Calculated properties

At the HSE06 hybrid DFT level, Mn substituting for Cd (site 3 of 3) in Mg2Cd3S4Se (R3m) (8.33% Mn) shows a lattice constant a of 4.127 Å, a lattice constant c of 50.59 Å, a mean distance from the doped site to its 4 nearest neighbours of 2.458 Å and a change in volume per atom of -0.638 %.
According to r2SCAN meta-GGA, a Te_Se center in rhombohedral Y2Ga2Se (R-3m, #166) (1 in 7) has a lattice constant a of 4.122 Å, a lattice constant c of 23.05 Å, a mean distance from the doped site to its 6 nearest neighbours of 3.050 Å and a change in volume per atom of 1.335 %.
In the lab, CdIn2O4 (Fd-3m) shows a = 9.165 Å (spinel). According to HSE06 hybrid DFT, spinel cadmium indate has a lattice constant a of 9.190 Å.
At the r2SCAN meta-GGA level, Sb substituting for Se in MgCd6SeTe6 (R3m) (1 in 4) shows a lattice constant a of 4.602 Å, a lattice constant c of 78.41 Å, a mean distance from the doped site to its 4 nearest neighbours of 2.844 Å and a change in volume per atom of 0.766 %.
At the r2SCAN meta-GGA level, a Ta_In center in chalcopyrite copper indium telluride (1 in 8) shows a lattice constant a of 6.228 Å, a lattice constant c of 12.44 Å, a mean distance from the doped site to its 4 nearest neighbours of 2.726 Å and a change in volume per atom of -0.553 %.
At the r2SCAN meta-GGA level, a Co_Ni center (next to 3 Ge, 3 Ni, 1 Pt and 3 Si) in monoclinic Pt3Ni5Ge3Si5 (Cm, #8) (1 in 10) shows a lattice constant a of 10.66 Å, a lattice constant b of 6.960 Å, a lattice constant c of 7.909 Å, a mean distance from the doped site to its 10 nearest neighbours of 2.534 Å and a change in volume per atom of -0.376 %.
At the r2SCAN meta-GGA level, a Pb_Ga center in monoclinic AgZnGaTe3 (Cm, #8) (16.7% Pb) shows a lattice constant a of 14.63 Å, a lattice constant b of 4.425 Å, a lattice constant c of 6.312 Å, a mean distance from the doped site to its 4 nearest neighbours of 2.980 Å and a change in volume per atom of 2.385 %.
Measurements on NbC (Fm-3m) find a = 4.44 Å (NaCl type) and a density of 7.8 g/cm³ (face-centred cubic). According to GGA-PBEsol, rock-salt niobium carbide has a lattice constant a of 4.443 Å, a density of 7.944 g/cm³, a mean distance to the nearest neighbour of 2.222 Å and a mean distance from Nb to its 6 nearest neighbours of 2.222 Å.
At the r2SCAN meta-GGA level, a Pt_Co center (site 2 of 2) in rhombohedral FeCo2NiSe6 (R3, #146) (1 in 6) shows a lattice constant a of 6.057 Å, a lattice constant c of 16.06 Å, a mean distance from the doped site to its 6 nearest neighbours of 2.515 Å and a change in volume per atom of 2.074 %.
At the GGA-PBEsol level, a (001) film of CaPd2Sn (about 11 Å thick (on the ordered crystal's own axes)) shows a lattice constant a of 4.568 Å, a lattice constant b of 6.824 Å, a mean distance to the nearest neighbour of 2.742 Å and a height between the outermost atoms of 8.531 Å.
At the r2SCAN meta-GGA level, a Li_Mg center in cubic MgHfZn2 (Fm-3m, #225) (1 in 8) shows a lattice constant a of 6.476 Å, a mean distance from the doped site to its 8 nearest neighbours of 2.737 Å and a change in volume per atom of -0.871 %.
In experiments on ScNi5 (P6/mmm), a = 4.69, c = 3.887 Å (diffraction). According to r2SCAN meta-GGA, hexagonal ScNi5 (P6/mmm, #191) has a lattice constant a of 4.704 Å and a lattice constant c of 3.917 Å.
At the r2SCAN meta-GGA level, tetragonal CaNbSn (I4/mmm, #139) shows a lattice constant a of 4.196 Å, a lattice constant c of 16.93 Å, a density of 5.609 g/cm³, a mean distance to the nearest neighbour of 2.997 Å and a mean distance from Sn to its 9 nearest neighbours of 3.068 Å.
According to r2SCAN meta-GGA, P substituting for Sb (site 1 of 2) in FrRbSb3 (Fmmm) (1 in 18) has a lattice constant a of 9.515 Å, a lattice constant b of 11.20 Å, a lattice constant c of 17.80 Å, a mean distance from the doped site to its 2 nearest neighbours of 2.486 Å and a change in volume per atom of -1.674 %.
At the HSE06 hybrid DFT level, an Au_Ta center in double perovskite strontium aluminum tantalate (Fm-3m, #225) (1 in 4) shows a lattice constant a of 7.768 Å, a mean distance from the doped site to its 6 nearest neighbours of 1.970 Å and a change in volume per atom of -0.415 %.
At the r2SCAN meta-GGA level, a Ta_Ag center in chalcopyrite silver aluminum selenide (I-42d, #122) (1 in 10) shows a lattice constant a of 6.026 Å, a lattice constant c of 10.84 Å, a mean distance from the doped site to its 4 nearest neighbours of 2.618 Å and a change in volume per atom of -0.045 %.
According to r2SCAN+D3(BJ), a Te_Br center in orthorhombic Zr2BrCl5 (Amm2, #38) (1 in 4) has a lattice constant a of 6.083 Å, a lattice constant b of 10.97 Å, a lattice constant c of 6.640 Å, a mean distance from the doped site to its 2 nearest neighbours of 2.756 Å and a change in volume per atom of 1.524 %.
At the GGA-PBEsol level, monoclinic NaMn3O6 (C2/m, #12) shows a lattice constant a of 4.871 Å, a lattice constant b of 8.424 Å, a lattice constant c of 5.927 Å, a density of 4.029 g/cm³, a mean distance to the nearest neighbour of 1.958 Å and a β of the conventional cell of 105.8 °.
At the r2SCAN meta-GGA level, a Pt_Al center in H-phase Ti2AlN (25% Pt) shows a lattice constant a of 2.975 Å, a lattice constant c of 13.53 Å, a mean distance from the doped site to its 12 nearest neighbours of 2.863 Å and a change in volume per atom of -0.820 %.
According to r2SCAN meta-GGA, monoclinic Sr2Au2Al (C2/m, #12) has a lattice constant a of 11.91 Å, a lattice constant b of 4.512 Å and a lattice constant c of 11.38 Å.
According to GGA-PBEsol, a Mo_Fe center in cubic FeIr3 (Pm-3m, #221) (25% Mo) has a lattice constant a of 3.798 Å and a mean distance from the doped site to its 12 nearest neighbours of 2.695 Å.
According to GGA-PBEsol, U-site vanadium in tetragonal potassium uranate (I4/mmm, #139) (1 in 5) has a lattice constant a of 4.386 Å, a lattice constant c of 12.81 Å and a change in volume per atom of 0.319 %.
According to r2SCAN+rVV10, a Ge_S center (site 1 of 2) in rhombohedral tantalum disulfide (R-3m, #166) (25% Ge) has a lattice constant a of 3.271 Å, a lattice constant c of 37.90 Å, a mean distance from the doped site to its 3 nearest neighbours of 2.806 Å and a change in volume per atom of -0.780 %.
In the lab, SnCu (P63/mmc) shows a = 4.2, c = 5.1 Å (NiAs type (B8)). At the r2SCAN meta-GGA level, NiAs-type SnCu shows a lattice constant a of 4.135 Å and a lattice constant c of 5.031 Å.
At the GGA-PBEsol level, monoclinic La3AuAl3 (C2/m, #12) shows a lattice constant a of 10.79 Å, a lattice constant b of 4.719 Å and a lattice constant c of 13.68 Å.
In the lab, BaIn2Te4 (Cccm) shows a = 7.142, b = 12.034, c = 12.107 Å (single crystal, 298 K, single-crystal X-ray diffraction, on the paper's own axes). At the r2SCAN meta-GGA level, orthorhombic BaIn2Te4 (Cccm, #66) shows a lattice constant a of 7.228 Å, a lattice constant b of 12.25 Å and a lattice constant c of 12.34 Å.
At the GGA-PBEsol level, a Pb_In center (site 3 of 5) in tetragonal Sr3ScIn12 (P4/mmm, #123) (1 in 24) shows a lattice constant a of 4.700 Å, a lattice constant c of 18.73 Å, a mean distance from the doped site to its 12 nearest neighbours of 3.402 Å and a change in volume per atom of 0.771 %.
According to r2SCAN meta-GGA, LaCu6Si2 (P4/mmm) has a lattice constant a of 4.148 Å and a lattice constant c of 7.642 Å.
According to r2SCAN meta-GGA, monoclinic AuCu3Al2 (C2/c, #15) has a lattice constant a of 5.275 Å, a lattice constant b of 5.274 Å and a lattice constant c of 11.87 Å.
At the GGA-PBEsol level, cubic Mn3Pt (Pm-3m, #221) shows a lattice constant a of 3.592 Å, a density of 12.89 g/cm³, a mean distance to the nearest neighbour of 2.540 Å and a shortest distance between two atoms of 2.540 Å.
According to GGA-PBEsol, a Ce_Ac center in rhombohedral AcIrH6 (R-3m, #166) (1 in 4) has a lattice constant a of 4.712 Å, a lattice constant c of 11.82 Å, a mean distance from the doped site to its 12 nearest neighbours of 2.535 Å and a change in volume per atom of -2.795 %.
According to r2SCAN meta-GGA, orthorhombic Pb6Sn2Se3Te5 (Amm2, #38) has a lattice constant a of 4.502 Å, a lattice constant b of 9.005 Å and a lattice constant c of 25.43 Å.